Simulation summary

[HSE06] ordered Y2Si0.5Ge0.5S [I-4m2], (100) surface plane, 11.3-Å-thick slab: work function Φ = 3.75 eV
[optPBE-vdW] Au2Al, (001) film, about 11 Å thick, with Ag for the outermost Au: work function Φ = 4.24 eV
[r2SCAN] Au6Ag5In, (001)-oriented slab, ~12 Å slab cut parallel to {110} of the tetragonal parent structure, with Cu occupying the outermost Au sites: work function Φ = 4.11 eV
[PBEsol] Sc5PtNi4 [P4/mmm], (101) surface, 9.3 Å film: work function Φ = 3.77 eV
[HISS] FeNi2 [Cmcm], (001) surface plane, 5.2-Å-thick slab (remark: doubtful: the cells may be in different spin or electronic states, so their differences needn't come from the stated change): work function Φ = 4.05 eV
[HSE06] SrAg2GaSi [I4mm], (100) surface plane, 6.7-Å-thick slab: work function Φ = 3.79 eV
[LDA] RhPt2Ga2 [P-3m1], (0001) surface plane, 10.4-Å-thick slab: work function Φ = 5.22 eV
[HSE06] Sc5GeS5 [C2/m], (010) surface plane, 7.8-Å-thick slab: work function Φ = 3.52 eV
[SOGGA] Sc4Au3In [R-3m], (11-20) surface, 7.2 Å film: work function Φ = 3.80 eV
[LDA] Fe3Ni2 [Pmna], (001) surface plane, 11.3-Å-thick slab: work function Φ = 4.46 eV
[r2SCAN+SOC] WRh2Cu [I4/mmm], (100) surface plane, 9.6-Å-thick slab: work function Φ = 4.87 eV
[vdW-DF2] NiAu2Zn2 [C2/m], (001) surface, 10.6 Å film: work function Φ = 4.77 eV
[r2SCAN+D4] hcp Ca [P6_3/mmc], (0001) surface plane, 12.8-Å-thick slab: work function Φ = 3.15 eV [measured: Ca (Fm-3m): work function 2.87 eV]
[PBEsol] BaNiGe, (001)-oriented slab, film thickness ~8 Å, plane indexed on the ordered lattice: work function Φ = 4.05 eV
[LDA] Cu4Zn3Al2 [P-3m1], (10-10) surface plane, 14.3-Å-thick slab (remark: doubtful: the cells may differ in a second way, such as a distortion that only some of them made, so their differences needn't come from the stated change): work function Φ = 4.54 eV
[r2SCAN+SOC] Hf2RuZn [P4/mmm], (110) surface plane, 6.8-Å-thick slab: work function Φ = 4.31 eV